| formula | symmetry | system | method | remark | result | experimental value |
|---|---|---|---|---|---|---|
| CaFr$_{4}$P$_{2}$ | R$\bar{3}$m, rhombohedral | - | GGA-PBEsol | - | bulk modulus K 12 GPa | - |
| Rb2K2Ag2AsP | P1 | P1 order with 67% unlike pairs | GGA-PBEsol | doubtful | hole eff. mass (directional harmonic avg.) 2.644 m_0 | - |
| Sn$_{6}$Mn | Cmcm, orthorhombic | at a pressure of 2 GPa | GGA-PBEsol | - | cell volume per atom 23.4 A^3/atom | - |
| NiAs-type IrSn | P63/mmc | -0.75% biaxial strain in the (11-20) plane | r2SCAN meta-GGA | - | cell volume per atom 19.4 A^3/atom | unstrained IrSn (P63/mmc): volume = 19.05 Å³/atom (diffraction) |